Computed values

| Formula | Symmetry | Case | Theory | Result | measured |
|---|---|---|---|---|---|
| Ba3P4 | Fdd2 | - | r²SCAN+rVV10 | electron effective mass 0.81 m_e | - |
| TiNb11CuSn3 | Pmm2 | - | r²SCAN | volume 18.1 Å³/atom | - |
| Cs2LiAlAs2 | Ibam | - | r²SCAN | electronic permittivity by r2SCAN 6.31 | - |
| spinel cadmium indium selenide | - | - | r²SCAN+rVV10 | density 5.92 g/cm³; energy above competing phases -21 meV/atom; cohesive energy 3.20 eV/atom | CdIn2Se4 (tetragonal pseudocubic, P-42m): density 5.54 g/cm³ |
| gallium(II) oxide (GaO) | Pbca | - | r²SCAN+rVV10 | formation energy -1.80 eV/atom | - |
| Li2SrSnS4 | I-42m | - | GGA-PBEsol | formation energy -1.26 eV/atom | - |
| NbRu2Be | Fm-3m | - | GGA-PBE | volume 13.7 Å³/atom | - |
| zircon-type scandium orthovanadate | I4_1/amd | start: r²SCAN | G0W0 from r²SCAN | least direct gap by G0W0 from r2SCAN 4.69 eV; excess of the least direct gap over the band gap by G0W0 from r2SCAN 0.00 eV | optical gap 3.49 eV (77 K, lowest band of the luminescence excitation spectrum) |
| Ba2GeBr6 | P31m | - | r²SCAN+rVV10, for one domain at 0 K | size of the longitudinal piezoelectric coefficient d along c 0.9 pC/N | - |
| Sc2PbTe | P-6m2 | - | phonons alone in r²SCAN, at 300 K | mean free path of electrons at 300 K 10.9 nm | - |
| KLa5Ti5O18 | R3 | - | r²SCAN | formation energy -3.54 eV/atom | - |
| BaPbF4 | R-3m | - | HSE | computed least direct gap 6.31 eV; computed band gap with spin-orbit coupling 5.68 eV; density 6.22 g/cm³; energy above competing phases 5 meV/atom | - |